Calculated properties

Crystal & Space group & System & Method & Volume [Å³ per atom] & lab value \\
\hline
TeO2 & Fdd2 & - & PBEsol & 15 & TeO2 (P41212): volume = 14.66 Å³/atom (diffraction) \\
yttrium copper telluride YCuTe$_{2}$ & P$\bar{3}$m1 & - & PBEsol & 25 & - \\
Nb-Pd compound NbPd$_{2}$ & Immm & - & HSE06 & 15 & - \\
Ag-Pd compound Ag$_{7}$Pd$_{2}$ & I4/mmm & - & r2SCAN & 17 & - \\
HfNbCSb & P$\bar{3}$m1 & - & PBEsol & 16 & - \\
Mg-Au-Ag compound Mg$_{2}$Au$_{3}$Ag$_{4}$ & C2/m & under 5 GPa & EAM (force field) & 17 & - \\
Pt$_{4}$Se$_{7}$Te & P3m1 & - & r2SCAN+D3(BJ) & 21 & - \\
magnesium copper gallium selenide Mg$_{2}$CuGaSe$_{4}$ & I$\bar{4}$ & - & r2SCAN+D3(BJ) & 24 & - \\
Mg-Pt-Ga compound MgPtGa & P$\bar{6}$2m & - & MACE-MPA-0 (machine-learned potential) & 17 & - \\
Hf-Cu-In compound HfCuIn & P$\bar{6}$2m & +1.5% biaxial strain parallel to (0001) & r2SCAN-L & 18 & - \\
dibarium trisilicate & P2$_{1}$ & -0.75% biaxial strain parallel to (001) & PBEsol & 15 & unstrained Ba2Si3O8 (P21): volume = 15.67 Å³/atom (diffraction) \\
magnesium zirconium lead oxide Mg$_{2}$ZrPbO$_{6}$ & R3 & +1% biaxial strain parallel to (0001) & SCAN & 12 & - \\
strontium silver silicide SrAg$_{2}$Si$_{2}$ & I4/mmm & +1% biaxial strain parallel to (001) & PET-OMAD-S (machine-learned potential) & 20 & unstrained SrAg2Si2 (I4/mmm): volume = 20.11 Å³/atom (diffraction) \\
PbIn2SnO6 & R-3 & - & PBEsol & 16 & - \\
Ni3N & P6322 & - & r2SCAN & 10 & - \\
hafnium cobalt germanide HfCoGe & Pnma & +1.2% biaxial strain parallel to (001) & r2SCAN & 15 & - \\